Calculated properties

Formula; Symmetry; System; Functional; Remark; Result; measured
tetragonal CaNa2OF2; P4/mmm, no. 123; +0.5% (001) biaxial strain; PET-OMat-S+D3(BJ) (machine-learned potential); -; mean atomic volume 16.6 A^3/atom; -
orthorhombic NbPb2ScO6; Pmm2, no. 25; uniaxial strain ε = +1% along [010]; MACE-MPA-0+D3(BJ) (machine-learned potential); -; "energy difference ΔE with respect to the unstrained lattice 0.729 meV atom⁻¹; longitudinal stress in uniaxial tension (+) or compression (−) 1.661 GPa"; -
Al2O3; P-4m2; -; DFT-r2SCAN; without LO-TO splitting; maximum zone-center phonon frequency (no LO-TO splitting) 822 1/cm; Al2O3 (corundum, R-3c): highest zone-centre phonon = 751 cm⁻¹ (ceramic, Raman backscattering)
trigonal GaInN2; P3m1, no. 156; -; vdW-DF-C09; -; mean atomic volume 13.7 A^3/atom; -